{"compound": "Mo2 N6 Nb1 Zr3", "space_group": "#8", "method": "DFT-LDA", "theoretical E_gap [eV]": 0.0}
{"compound": "gallium(II) sulfide", "space_group": "#160", "system": "two-dimensional structure, 3L", "method": "DFT-LDA", "conduction band minimum below the vacuum level [eV]": 4.2}
{"compound": "Ge1 O7 Sc2 Si1", "space_group": "#8", "method": "revPBE", "remark": "doubtful: it includes the strain energy of another functional's geometry", "E_form [eV/atom]": -2.6}
{"compound": "Pt1 S2 Se2 Sn1", "space_group": "#6", "system": "two-dimensional structure, 3L", "method": "HSE", "remark": "doubtful", "conduction band minimum below the vacuum level [eV]": 5.4}
{"compound": "K1 Mg1 Sb1", "space_group": "#186", "system": "(10-10) surface plane, 4.2 Å thick film", "method": "GGA-PBEsol", "average nearest-neighbor distance [Å]": 2.861, "extent of the slab's atomic coordinates along the surface normal [Å]": 5.347, "smallest interatomic separation [Å]": 2.626}
{"compound": "Al1 Ga1 In2 O6", "space_group": "#187", "system": "V_O⁰ defect (next to 3 Al), 30-atom supercell, elemental reference states", "method": "MACE-MPA-0 (machine-learned potential)", "formation energy E_f [eV]": 6.1}
{"compound": "Ag1 Al5", "space_group": "#12", "method": "GGA-PBE", "mean atomic volume [A^3/atom]": 17}
{"compound": "chromium tantalate", "space_group": "#65", "system": "(010) surface plane, 6.6 Å thick film", "method": "GGA-PBE", "net magnetic moment μ [μB per atom]": 0.5}
{"compound": "TaNbC2", "space_group": "R-3m", "system": "(10-10) surface, 5.4 Å film", "method": "GGA-PBEsol", "vacuum work function [eV]": 4.2}
{"compound": "wurtzite InN", "space_group": "P63mc", "system": "C substituting for N, 1 in 18", "method": "SevenNet-0 (machine-learned potential)", "substitution energy [eV]": 2.3}
{"compound": "C3 Mo2 Ta2", "space_group": "#8", "method": "PET-OMat-S (machine-learned potential)", "mean atomic volume [A^3/atom]": 12}
{"compound": "Au1 Zn1", "space_group": "#194", "method": "GGA-PBE", "E_form [eV/atom]": -0.2, "lab value": "Au1 Zn1 (Pm-3m): formation enthalpy = -46.1 kJ/mol (298 K)"}
{"compound": "ordered Mg₀.₆₂₅Hg₀.₃₇₅", "space_group": "#193", "system": "V_Mg⁰ defect (5-fold site), 32-atom simulation cell, Mg-rich chemical potentials", "method": "r²SCAN", "formation energy E_f [eV]": 1.2}
{"compound": "RbAu4In2", "space_group": "I4/mcm", "system": "Cs substituting for Rb, 1 in 4", "method": "PET-OMAD-S (machine-learned potential)", "substitution energy [eV]": 0.1}
{"compound": "GaAl4P5", "space_group": "I-4", "system": "(100) surface, 13.0 Å film", "method": "GGA-PBE", "remark": "doubtful: it includes the strain energy of another functional's geometry", "surface energy per unit area [J m⁻²]": 1.5}
{"compound": "rock salt potassium chloride", "space_group": "#225", "system": "Kᵢ⁰ defect, supercell size: 32 atoms", "method": "GGA-PBE", "remark": "doubtful: the moment doesn't fit the electron count, so bands are partly filled on this k-mesh", "total spin magnetic moment of the cell [μB]": 0.744, "highest spin moment of any atom [μB]": 0.009}
{"compound": "N3 Ta2 Ti1", "space_group": "#139", "system": "Ti_Ta⁰ defect, 30-atom supercell, elemental reference states", "method": "WC", "remark": "doubtful: it includes the strain energy of another functional's geometry", "formation energy E_f [eV]": -2.0}
{"compound": "rhombohedral indium monoselenide", "system": "two-dimensional structure, 1-layer slab", "method": "DFT-LDA", "conduction band minimum below the vacuum level [eV]": 4.7, "lab value": "InSe (layered, R3m): electron affinity = 4.45 eV (few layers)"}
{"compound": "khatyrkite (Al₂Cu)", "system": "(101) surface plane, 9.4 Å thick film", "method": "r2SCAN+D3(BJ)", "vacuum work function [eV]": 4.6}
{"compound": "In1 O3 Sc1", "space_group": "#161", "system": "Ga_In defect, 1 of 8 replaced", "method": "GGA-PBE", "theoretical largest E_g near the Fermi energy [eV]": 3.005, "theoretical electronic gap between occupied and empty levels [eV]": 3.005}
{"compound": "BaScO2F", "space_group": "P4/mmm", "method": "DFT-LDA", "G_H [GPa]": 83.97, "Young's modulus (Voigt–Reuss–Hill average) [GPa]": 210.3, "elastic stiffness c11 [GPa]": 281.4, "elastic stiffness c12 [GPa]": 92.05, "elastic stiffness c13 [GPa]": 62.49, "elastic stiffness c33 [GPa]": 278.6}
{"compound": "Ge1 Si5", "space_group": "#119", "system": "(100) surface plane, slab thickness 7.8 Å, H-passivated", "method": "RPBE", "ionization potential [eV]": 4.7}
{"compound": "Y2O3", "space_group": "R-3c", "system": "(0001) surface, 5.0 Å film", "method": "DFT-LDA", "conduction band minimum below the vacuum level [eV]": 1.5, "lab value": "Y2O3 (Ia-3): electron affinity = 1.84 eV"}
{"compound": "Co1 Fe1", "system": "(11-20) slab, ~9 Å thick, outermost Fe replaced by Ti", "method": "r2SCAN+rVV10", "remark": "doubtful: the cells may differ in a second way, such as a distortion that only some of them made, so their differences needn't come from the stated change", "vacuum work function [eV]": 3.7}
{"compound": "barium disilicide", "space_group": "#191", "system": "Ga_Si defect, 1 of 24 replaced", "method": "GGA-PBEsol", "average nearest-neighbor distance at the 3-coordinate dopant site [Å]": 2.425}
{"compound": "C", "space_group": "I41/amd", "system": "N substituting for C, under -1% of biaxial strain in the (001) plane, 1 in 32", "method": "SCAN", "remark": "doubtful: it includes the strain energy of another functional's geometry", "substitution energy [eV]": 4.7}
{"compound": "2H-chromium diselenide", "system": "Bᵢ⁰ defect, (0001) biaxial strain ε = +1%, 24-atom cell, Se-rich limit", "method": "rev-vdW-DF2", "formation energy E_f [eV]": 1.8}
{"compound": "Bi1 S4 Sb1 Sn1", "space_group": "#160", "system": "two-dimensional structure, 1-layer slab", "method": "PET-MAD-S 1.6 (machine-learned potential)", "remark": "doubtful: it includes the strain energy of another functional's geometry", "E_form [eV/atom]": -0.3}
{"compound": "platinum tetrafluoride", "space_group": "#43", "method": "WC", "theoretical E_gap [eV]": 1.2}
{"compound": "Mo2 Nb1 S8 W1", "space_group": "#187", "system": "Sc_Mo defect, 1 of 8 replaced", "method": "PBE+D3(BJ)", "remark": "doubtful", "density of states N(E) averaged over approximately E_F ± 0.4 eV [states/eV per atom]": 0.324}
{"compound": "Mn2 O7 P1 V1", "space_group": "#8", "method": "GGA-PBEsol", "net magnetic moment μ [μB per atom]": 0.9}
{"compound": "Cd4SeTe3", "space_group": "Cm", "system": "(010) surface, 6.9 Å film", "method": "HSE06@PBE", "conduction band minimum below the vacuum level [eV]": 3.7}